When a free-standing 2D crystal of Cs₂O is calculated with r²SCAN, the ionisation energy is 1.67 eV.
When WMoO6 (space group P21/m) (-1.5% biaxial strain in the (001) plane) is calculated with SevenNet-0 (machine-learned potential), the total energy per atom referenced to zero strain is 4.366 meV/atom and the average of the two in-plane principal stresses (tension taken as positive) is -3.318 GPa.
We ran GGA-PBEsol on AuCu3-type YSn3 (space group Pm-3m) (-3.6% uniaxial strain along [111], other dimensions held) and found that its minimum optical phonon frequency ω_min at the Γ point (imaginary modes negative) is 80.67 1/cm.
We ran rev-vdW-DF2 on monoclinic SbB₂N₃ (space group C2/m, No. 12) and found that its volume per atom is 12.4 Å^3/atom.
When tetragonal Ti₂SrBaO₆ (space group P4/mmm, No. 123) is calculated with rSCAN (remark: doubtful: the cells may differ in a second way, such as a distortion that only some of them made, so their differences needn't come from the stated change), the theoretical energy gap is 2.22 eV. Experimentally, Ba0.5Sr0.5TiO3 (alloy, Pm-3m) has an optical gap of 3.96 eV (film).
We ran Stillinger-Weber (force field) on zinc-blende ZnS (space group F4̄3m, No. 216) (remark: without LO-TO splitting) and found that its highest optical phonon frequency at Γ is 473 1/cm. In the lab, ZnS (F-43m) shows a highest zone-centre phonon of 277 cm⁻¹ (Raman scattering at room temperature).
When rhombohedral Y₃LaO₆ (space group R3, No. 146) ((0001) biaxial strain, ε_∥ = -1.5%, ε_⊥ = 0) is calculated with GGA-PBEsol, the total energy per atom referenced to zero strain is 8.851 meV/atom and the average of the two in-plane principal stresses (tension taken as positive) is -6.205 GPa.
When AlIn5SbAs5 (space group Pm) is calculated with MACE-MPA-0 (machine-learned potential), the volume per atom is 29.6 Å^3/atom.